Calculated properties

LaAgO2 (space group P-6m2), -3% biaxial strain in the (0001) plane by GGA-PBE -> volume 17.7 Å³ per atom
TmCr2Rh2 (space group Fddd) by GGA-PBE -> volume 17.8 Å³ per atom
MoB-type tungsten monoboride, -1.5% uniaxial strain along [001] by PET-OMAD-S (machine-learned potential) -> energy relative to the unstrained cell 2.883 meV/atom, uniaxial stress, positive in tension -6.152 GPa
zinc-blende InP (space group F-43m) by PBEsol+D3(BJ) -> volume 24.6 Å³ per atom [experiment: volume 25.27 Å³/atom (diffraction)]
palladium diarsenide (space group C2/c) by r²SCAN (remark: doubtful: it includes the strain energy of another functional's geometry) -> energy of formation -0.34 eV per atom
Bi2PSe3 (space group P3m1) by PBE+D3(BJ) -> density 7.388 g/cm³, mean distance to the nearest neighbour 2.803 Å, lattice constant a 4.025 Å, lattice constant c 21.98 Å, mean distance from the P site to its first shell of neighbours 2.709 Å
neodymium(III) selenide (space group P-3m1) by SevenNet-0 (machine-learned potential) -> lowest optical phonon at the zone centre (negative if imaginary) 62.61 cm⁻¹
TaSiC2 (space group P63mc), P3m1 order with 50% unlike pairs by PET-OMat-S (machine-learned potential) -> volume 12.4 Å³ per atom
ordered Ga0.5Al0.5Sb0.75As0.25 (space group Fmm2) by GGA-PBEsol -> density 4.813 g/cm³, mean distance to the nearest neighbour 2.545 Å, lattice constant a 8.524 Å, lattice constant b 8.525 Å, lattice constant c 12.03 Å, mean distance from the Sb site to its 4 nearest neighbours 2.652 Å
LaWSb3 (space group Pbcm) by SevenNet-l3i5 (machine-learned potential) -> volume 26.2 Å³ per atom
B3BiAsSb (space group P3m1) by GLLB-SC -> hole mass (harmonic mean over directions) 0.188 m_e
SrB2CrO6 (space group P-1) by PBE+U -> largest spin moment on one atom 2.190 μB
SrCrNiO4 (space group Pmmn) by PBE+U -> largest spin moment on one atom 2.260 μB
AuCu3Sn4 (space group C2/m), -2.25% biaxial strain in the (001) plane by GGA-PBEsol -> lattice constant a 12.21 Å, lattice constant b 4.099 Å, lattice constant c 7.284 Å, density 9.500 g/cm³, mean distance to the nearest neighbour 2.561 Å, shortest distance from Sn to its first shell of neighbours 2.610 Å
ordered Ta0.5Nb0.5Co3 (space group P4/mmm) by PW91 -> density of states within about 0.2 eV of the Fermi level 1.048 states/eV per atom
Mg3BiPAs2 (space group P-6m2) by GGA-PBE -> calculated band gap 0.00 eV